First-principles data

monoclinic CrTe$_{4}$V in P2$_{1}$/c | r2SCAN+rVV10 | volume 25 A^3/atom
(120)-oriented orthorhombic BCuS$_{2}$ surface in Pna2$_{1}$ | r2SCAN | surface energy 0.4 J/m2
trigonal C$_{42}$LiS$_{8}$TlV$_{4}$ in P3 | PBEsol | volume 13 A^3/atom
orthorhombic CaCr$_{2}$O$_{4}$ in Pmma | r2SCAN | formation energy from the elements -2.7 eV/atom [observed: CaCr2O4 (Pnma): formation enthalpy -1830 kJ/mol (298 K, thermochemical tables)]
monoclinic F$_{2}$Te$_{3}$Zr$_{2}$ in P2/m | r2SCAN+rVV10 | magnetic moment per atom 0.0 μ_B/atom
CaY2S4 in P2/m | HSE06 | theoretical minimum vertical gap between the valence and conduction bands 2.38 eV
HfZn in Pm-3m, (211) surface | r2SCAN | surface energy 2.0 J/m2
rhombohedral Cu$_{4}$Si$_{3}$ in R-3m | r2SCAN | magnetic moment per atom 0.0 μ_B/atom
monoclinic BaN$_{4}$WZr in P2$_{1}$/m | r2SCAN | magnetic moment per atom 0.0 μ_B/atom
hexagonal NNb$_{4}$P$_{3}$ in P6$_{3}$/mmc | r2SCAN+rVV10 | volume 15 A^3/atom
(011)-oriented orthorhombic BLi$_{5}$O$_{4}$ surface in Pbca | r2SCAN | surface energy 0.8 J/m2
tetragonal Fe$_{4}$GaNiPt$_{2}$ in I4/mmm | r2SCAN | calculated density 11.86 g/cm^3 | decomposition energy (negative if stable) 21 meV per atom | cohesive energy E$_{c}$ 4.98 eV/atom | total DOS at the Fermi energy 0.41 per eV per atom
rhombohedral Br$_{6}$PoRu in R-3 | r2SCAN+rVV10 | volume 28 A^3/atom
MgTi2Au in P21/m | r2SCAN | largest atomic magnetic moment 1.05 μB | magnetization 0.00 T | unsigned degree of spin polarisation at E$_{F}$ 0.00 % | lowest energy among non-FM spin configurations, referenced to FM -25 meV per magnetic atom
(11-20)-oriented trigonal BiCdNaSnSr$_{2}$ surface in P3m1 | r2SCAN+rVV10 | surface energy 0.7 J/m2
orthorhombic LaN$_{6}$NbTa$_{2}$ in Pnma | r2SCAN | calculated density 8.70 g/cm^3 | decomposition energy (negative if stable) 21 meV per atom | cohesive energy E$_{c}$ 6.83 eV/atom